Computed values

Calculations on W2CrSe4Te2 [P3m1] with mTASK (remark: not the ground state; doubtful) yield an electron effective mass of 1.63 electron masses.
With DFT-LDA, we obtain for HP-Bi2O3 [P31c] (+1.6% biaxial strain in the (0001) plane) a calculated band gap of 1.65 eV. Experiment gives Bi2O3 (phase not stated) a band gap of 2.8 eV (n-type).
With GGA-PBEsol, we obtain for Pd4AuSn [C2/m] (+1.5% uniaxial strain along [001]) a volume of 15.8 Å³ per atom.
With DFT-LDA, we obtain for CoIrTiGe [I-4m2] (-1% uniaxial strain along [001]) a calculated band gap of 0.00 eV.
With AM05, we obtain for AlCa3O [Pm-3m] (+1% uniaxial strain along [110]) (remark: doubtful: the k-mesh, or the interpolation on it, may be too coarse) an energy relative to the unstrained cell of 0.577 meV/atom and a uniaxial stress, positive in tension of 0.862 GPa.
With optB86b-vdW, we obtain for TaSn2Se4Te2 [C2/m] (+1% biaxial strain in the (001) plane, other dimensions held) a density of states within about 0.2 eV of the Fermi level of 0.519 states/eV per atom.
With r²SCAN, we obtain for CaYRh4 [F-43m] a density of states within about 0.4 eV of the Fermi level of 0.790 states/eV per atom and a highest zone-centre vibration of the computed cell of 262.0 cm⁻¹.
Calculations on LaNiGe2Sn [I4mm] with PBEsol+DMFT yield a calculated band gap of 0.00 eV.
With r2SCAN+D4, we obtain for In2Bi2Te5 [P-3m1] a formation energy of -0.31 eV per atom.
Calculations on CaPb2MoO6 [C2/m] with r²SCAN (remark: without LO-TO splitting) yield a highest zone-center phonon of 770 cm⁻¹.
With PET-OMat-S+D3(BJ) (machine-learned potential), we obtain for CaFeOTe [P21/m] a shear modulus (Hill average) of 42.70 GPa, a Young's modulus (Hill average) of 102.1 GPa, a highest zone-centre vibration of the computed cell of 515.8 cm⁻¹, a Poisson's ratio (Hill average) of 0.195, a longitudinal speed of sound in a polycrystal of 4.811 km/s and a transverse speed of sound in a polycrystal of 2.960 km/s.
Calculations on AlNb2C [R-3m] (+1.5% biaxial strain in the (0001) plane) with PET-MAD-S 1.6 (machine-learned potential) yield a volume of 14.8 Å³ per atom.
With r²SCAN, we obtain for Mg2Cd2STe2Se [Amm2] an electron effective mass of 0.18 electron masses.
With HSE, we obtain for LaCuSe2 [Pmma] a calculated smallest direct gap of 1.281 eV.
With WC, we obtain for CaO2 [Cmcm] a formation energy of -2.00 eV per atom. As measured, CaO2 (I4/mmm) has a formation enthalpy of -661 kJ/mol, or -2.28 eV/atom (298 K).
With optB86b-vdW, we obtain for MgSr5 [P-6m2] (remark: doubtful: it includes the strain energy of another functional's geometry) a formation energy of 0.05 eV per atom.
Calculations on SnNbHf [I4/mmm] with GGA-PBEsol yield a lowest optical phonon at the zone centre (negative if imaginary) of 67.30 cm⁻¹.
With r2SCAN+D4, we obtain for AgLaCa2F8 [I4/mmm] a lowest optical phonon at the zone centre (negative if imaginary) of 94.25 cm⁻¹, a mean electronic relative permittivity of 2.421, a long-wavelength refractive index (mean over directions) of 1.556 and a birefringence (extraordinary less ordinary index) of 0.003.
With GGA-PBEsol, we obtain for LuCaNaH6 [P-6] (at 10 GPa) a volume of 9.1 Å³ per atom.
Calculations on CuZnIrTi [F-43m] with HSE12s yield a volume of 14.0 Å³ per atom.
With HSE, we obtain for Ga3Os [P42/mnm] (+1.2% biaxial strain in the (001) plane) a calculated band gap of 1.16 eV.
With r²SCAN, we obtain for Si5CGe4 [R3m] a formation energy of 0.23 eV per atom.
Calculations on W2V [I4/mmm] (+3% shear strain between [001] and [110]) with HSE yield a calculated band gap of 0.00 eV.
With vdW-DF2, we obtain for chalcopyrite-type ZnSiP2 (-2% uniaxial strain along [110]) a volume of 20.3 Å³ per atom.
Calculations on MgCd3S2Te2 [Fmm2] with GGA-PBEsol (remark: doubtful) yield a mean electronic relative permittivity of 6.986 and a long-wavelength refractive index (mean over directions) of 2.643.
Calculations on MnP-type NiSi [Pnma] (-2% uniaxial strain along [100]) with r²SCAN yield a lattice constant a of 5.033 Å, a lattice constant b of 3.382 Å, a lattice constant c of 5.556 Å, a density of 6.096 g/cm³, a mean distance to the nearest neighbour of 2.258 Å and a shortest distance from Ni to its first shell of neighbours of 2.258 Å. As measured, NiSi (orthorhombic Pnma) has a = 5.178, b = 3.331 Å (Pnma setting, powder XRD, on the paper's own axes). As measured, unstrained NiSi (B31 (MnP type), Pnma) has a density of 5.86 g/cm³.
With N12-SX, we obtain for Al2O3 [R3m] a calculated band gap of 6.59 eV. In experiments on Al2O3 (α, R-3c), the band gap is 8.8 eV (direct).
With GGA-PBEsol, we obtain for CuYBC [P4/nmm] a phonon-limited resistivity at 300 K of 24.9 μΩ cm.
With PET-OMat-S (machine-learned potential), we obtain for Al6CuAuBa2 [R-3m] a volume of 23.7 Å³ per atom.
Calculations on Al2Ga4P5Sb [P3m1] with GFN1-xTB (tight binding) (remark: without LO-TO splitting) yield a highest zone-center phonon of 447 cm⁻¹.
Calculations on Nb2O5 [C2/m] (+1% uniaxial strain along [001]) with HSE yield a calculated smallest direct gap of 4.163 eV. As measured, unstrained Nb2O5 (orthorhombic T-phase, Pbam) has a band gap of 3.42 eV (powder, UV-vis spectroscopy).
With HSE, we obtain for infinite-layer CuSrO2 [P4/mmm] (+2.25% uniaxial strain along [100]) (remark: without LO-TO splitting) a highest zone-center phonon of 541 cm⁻¹. In the lab, unstrained CuSrO2 (Cmcm) shows a highest zone-centre phonon of 580 cm⁻¹ (single crystal, polarized far-infrared reflectivity fit).